DFT results

hexagonal CuMgO2 (P-6m2), (0001)-plane biaxial strain: +1% by PET-OMat-S (machine-learned potential) -> cell volume per atom 11 Å^3/atom
orthorhombic Ni2Pd3PtFe2 (Amm2), uniaxial strain ε = +2.4% along [010] by PBEsol -> cell volume per atom 13 Å^3/atom
tetragonal CdNiLa2Sb4 (P-4m2) by PBEsol -> cell volume per atom 25 Å^3/atom
Al4P3As (Cm), -1.2% uniaxial strain along [010] by PBE -> cell volume per atom 21 Å^3/atom
monoclinic ordered Sn0.5Ge0.5Sb2Te4 (Cm) by PET-OMat-S+D3(BJ) (machine-learned potential) -> cell volume per atom 32 Å^3/atom
orthorhombic SnSi2O6 (C222) by PET-OMat-S+D3(BJ) (machine-learned potential) -> cell volume per atom 16 Å^3/atom
α-quartz silica (P3221), uniaxial strain ε = +1.5% along [1-100] by Tersoff (force field) -> cell volume per atom 14 Å^3/atom [experiment: unstrained SiO2 (P3221): volume = 12.55 Å³/atom (diffraction)]
rhombohedral Co6Zr7 (R-3m) by PBE -> cell volume per atom 16 Å^3/atom
tetragonal MnSrSi2 (I4/mmm), at 2 GPa by PBE -> cell volume per atom 21 Å^3/atom
tetragonal Co2SrGe2 (I4/mmm) by PET-OMAD-S (machine-learned potential) -> cell volume per atom 17 Å^3/atom
hexagonal Al6CuRu (P-6m2), at 2.5 GPa by PBEsol -> cell volume per atom 15 Å^3/atom
trigonal Al4Ga2PAs5 (P3m1) by PET-OMat-S (machine-learned potential) -> cell volume per atom 23 Å^3/atom
GeGaSbTe4 (I-4m2) by PET-OMat-S (machine-learned potential) -> cell volume per atom 31 Å^3/atom
trigonal barium disilicide (P-3m1), (0001)-plane biaxial strain: -3% by r2SCAN -> cell volume per atom 25 Å^3/atom [experiment: unstrained BaSi2 (P-3m1): volume = 25.20 Å³/atom (diffraction)]
hexagonal ordered InGa0.5Al0.5S3 (P-6m2), at 3 GPa by PBEsol -> cell volume per atom 20 Å^3/atom
monoclinic Sn5Cu6, (001)-plane biaxial strain: +1% by PET-MAD-S 1.6 (machine-learned potential) -> cell volume per atom 18 Å^3/atom [experiment: unstrained Sn5Cu6 (C2/c): volume = 17.78 Å³/atom (diffraction)]